DFT results

According to PET-OMat-S (machine-learned potential), ScBiO3 (space group I4/mcm) has a volume per atom of 16 Å^3/atom. In experiments on ScBiO3 (C2), the volume is 13.73 Å³/atom (diffraction).

At the revPBE level, La2MgGe3Si3 (space group Amm2) shows a volume per atom of 23 Å^3/atom.

At the SevenNet-0 (machine-learned potential) level, La2ScFeO6 (space group P-6m2) (remark: not the ground state) shows a volume per atom of 15 Å^3/atom.

According to PET-MAD-S 1.6 (machine-learned potential), rhombohedral KAsF6 (under uniaxial strain of -1.5% in the [11-20] direction) has a volume per atom of 14 Å^3/atom. Experimentally, unstrained KAsF6 (R-3) has a volume of 14.17 Å³/atom (291 K, diffraction).